{"formula": "Al5Mg", "sg": "C2/m, monoclinic", "xc": "MEAM (force field)", "atomic volume [A^3/atom]": 18}
{"formula": "Ga2InN4Sc", "sg": "P2/m, monoclinic", "xc": "PBEsol", "atomic volume [A^3/atom]": 11}
{"formula": "GeNi2Si", "sg": "P21, monoclinic", "xc": "PBEsol", "atomic volume [A^3/atom]": 12}
{"formula": "O3PbZr", "sg": "P4mm, tetragonal", "xc": "SevenNet-0 (machine-learned potential)", "atomic volume [A^3/atom]": 15, "experiment": "O3PbZr (Pbam): volume = 14.25 Å³/atom (300 K, diffraction)"}
{"formula": "BiNa", "sg": "P4/mmm, tetragonal", "xc": "PBEsol", "atomic volume [A^3/atom]": 28}
{"formula": "CdO3Zn2", "sg": "Cm, monoclinic", "xc": "MACE-MPA-0 (machine-learned potential)", "atomic volume [A^3/atom]": 14}
{"formula": "Al3GaN4", "sg": "Cm, monoclinic", "xc": "PBEsol", "atomic volume [A^3/atom]": 11}
{"formula": "KNa2AsO4", "sg": "I-42m", "xc": "r2SCAN", "atomic volume [A^3/atom]": 15}
{"formula": "HfZr", "sg": "P-6m2, hexagonal", "xc": "PBEsol", "atomic volume [A^3/atom]": 22}
{"formula": "NaCl-type SeSn", "xc": "r2SCAN+rVV10", "atomic volume [A^3/atom]": 27, "experiment": "volume = 27.27 Å³/atom (diffraction)"}
{"formula": "Cd2SSe3Zn2", "sg": "Fmm2, orthorhombic", "xc": "Stillinger-Weber (force field)", "atomic volume [A^3/atom]": 24}
{"formula": "NbReSi", "sg": "P-62m, hexagonal", "xc": "PBE", "atomic volume [A^3/atom]": 15}
{"formula": "zinc-blende InP", "sg": "F-43m", "xc": "Vashishta (force field)", "atomic volume [A^3/atom]": 25, "experiment": "volume = 25.41 Å³/atom (diffraction)"}
{"formula": "CoFe5Pd3Rh", "sg": "P4mm, tetragonal", "xc": "PBE", "atomic volume [A^3/atom]": 13}
{"formula": "Mo2NbO8Ta", "sg": "Cmm2, orthorhombic", "xc": "LDA", "atomic volume [A^3/atom]": 11}
{"formula": "WMoSi4", "sg": "C2/m", "xc": "MACE-MPA-0 (machine-learned potential)", "atomic volume [A^3/atom]": 14}
{"formula": "HfO8Zr3", "sg": "P1, triclinic", "xc": "PBEsol", "atomic volume [A^3/atom]": 11}
{"formula": "HgI4Mg", "sg": "P21/m, monoclinic", "xc": "PBE+D3(BJ)", "atomic volume [A^3/atom]": 40}
{"formula": "CuF8Na4Pd", "sg": "P-1, triclinic", "xc": "vdW-DF-C09", "atomic volume [A^3/atom]": 13}
{"formula": "Mo3SSe5", "sg": "Cm, monoclinic", "xc": "PBE+D3(BJ)", "atomic volume [A^3/atom]": 19}
{"formula": "Al3As6B2Ga", "sg": "P31m, trigonal", "xc": "SevenNet-0 (machine-learned potential)", "atomic volume [A^3/atom]": 20}
{"formula": "GeSi3", "sg": "Cmcm, orthorhombic", "xc": "GFN1-xTB (tight binding)", "atomic volume [A^3/atom]": 22}
{"formula": "CoFe2Ni", "sg": "I4/mmm, tetragonal", "xc": "SevenNet-l3i5 (machine-learned potential)", "atomic volume [A^3/atom]": 11}
{"formula": "MgZnO2", "sg": "Cm", "xc": "SevenNet-l3i5 (machine-learned potential)", "atomic volume [A^3/atom]": 12}